1. RbKPtTe2 [Imm2, #44]: HSE06 hybrid DFT computed least direct gap 2.24 eV
2. cesium hafnium chloride [P63mc, #186]: r2SCAN meta-GGA net magnetic moment 0.00 μB per atom
3. Na2PdS2 [Cmc21, #36]: r2SCAN+rVV10 formation energy -0.99 eV per atom
4. Na3TaSeS3 [R3m, #160]: r2SCAN meta-GGA net magnetic moment 0.00 μB per atom
5. RbZr3C2O2 [P63/mmc, #194], wavelength: 633, thickness: 10: r2SCAN, for the best-conducting or the mean polarisation energy of the lowest plasmon for the best-conducting or the mean polarisation 1.36 eV, photon energy at which transitions between bands give an ε2 of 1 for the best-conducting or the mean polarisation 1.44 eV
6. Sc2RuTe2 [I-42d, #122]: r2SCAN meta-GGA formation energy -0.99 eV per atom
7. CaPdHg2In2 [Pmma, #51]: r2SCAN meta-GGA computed band gap 0.00 eV
8. tin(II) bromide [Pnma, #62]: optB86b-vdW formation energy -0.80 eV per atom [measured: formation enthalpy -63.6 kcal/mol (single crystal, 298 K)]
9. SrBeO2 [Cmce, #64]: DD-r2SCANH with spin-orbit coupling computed band gap 7.68 eV
10. silver cyanate [P21/m, #11]: HSE06 hybrid DFT computed least direct gap 4.67 eV
11. Ca3La(BO3)3 [Ama2]: DFT (PBEsol) density 3.59 g/cm³
12. InZrTe2 [R-3m]: r2SCAN meta-GGA density 6.43 g/cm³, cohesive energy 3.85 eV/atom, states at Fermi level 0.624 per eV per atom
13. RbBaP [Pnma, #62]: r2SCAN+rVV10 density 3.91 g/cm³, energy above competing phases -44 meV/atom, cohesive energy 3.10 eV/atom
14. Ni3CdN [Pm-3m]: r2SCAN meta-GGA volume 11.1 Å³ per atom [measured: volume 11.40 Å³/atom (diffraction)]
15. BaAlGe [P-6m2]: rev-vdW-DF2 net magnetic moment 0.00 μB per atom
16. BaTaO3 [Pm-3m]: phonons alone in PBEsol, at 300 K mean free path of electrons at 300 K 17.9 nm
17. Cs2Ta3Te3 [P-6m2, #187]: a learned potential, on a structure that the potential relaxed and DFT didn't volume by a learned potential, on a structure that it relaxed and DFT didn't 32.77 Å³ per atom, formation energy by a learned potential, on a structure that it relaxed and DFT didn't -0.612 eV per atom, energy above rivals by a learned potential, on a structure that it relaxed and DFT didn't 92 meV per atom
18. CsGaCl4 [I41/a], start: r²SCAN: G₀W₀@r2SCAN least direct gap by G0W0 from r2SCAN 8.06 eV, excess of the least direct gap over the band gap by G0W0 from r2SCAN 0.04 eV
19. magnesium hydroxyfluoride [Pmn21, #31]: HSE06 hybrid DFT computed least direct gap 7.03 eV
20. lead indium niobate [Cm, #8]: a calculation of effective masses (r2SCAN on HSE06's structure, without spin-orbit coupling) hole mass in the lightest direction 0.51 mₑ, hole mass in the heaviest direction 1.72 mₑ, holes' distance to the next band at their edge 0.17 eV, electrons' least distance to the next band, among the states near their edge 0.62 eV, holes' least distance to the next band, among the states near their edge 0.11 eV
21. Sr2CaF6 [Immm, #71]: r2SCAN meta-GGA computed band gap 7.65 eV
22. Cu2GaAlSe4 [I-4]: r2SCAN meta-GGA density-of-states mass of the electrons 0.13 mₑ, electron mass in the lightest direction 0.13 mₑ, electron mass in the heaviest direction 0.14 mₑ, electrons' distance to the next band at their edge 1.16 eV, density-of-states mass of the holes 0.91 mₑ, hole mass in the lightest direction 0.62 mₑ
23. L12 TiRh3: r2SCAN meta-GGA resistivity at 300 K of a square wire 8 nm wide in r2SCAN 20.6 μΩ cm
24. Hf6Be22B [Fm-3m]: r2SCAN meta-GGA density 6.57 g/cm³, energy above competing phases 81 meV/atom, cohesive energy 4.62 eV/atom, states at Fermi level 0.24 per eV per atom
25. CoSeCl [Pmmn, #59]: r2SCAN+rVV10 volume 18.9 Å³ per atom
26. Zr3Sn [Cmcm, #63]: r2SCAN meta-GGA formation energy -0.40 eV per atom
27. Na2TlBS3 [Cm]: r2SCAN+rVV10 volume 21.5 Å³ per atom
28. Pd3Ga [I4/mcm]: a learned potential, quasi-harmonic to first order, on a structure that the potential relaxed and DFT didn't thermal expansion along c at 300 K by a learned potential 8.3 10⁻⁶/K
29. AgSb2Se3Cl [P21/m]: r2SCAN+rVV10 volume 25.5 Å³ per atom
30. ScTcB2 [Amm2, #38]: DFT (PBE) formation energy -0.65 eV per atom
31. RbMgHF2 [P63/mmc, #194]: r2SCAN+rVV10 volume 13.8 Å³ per atom
32. ScNb2AlC2 [P63/mmc, #194]: r2SCAN, from the optical spectrum plasma energy of the free electrons 4.14 eV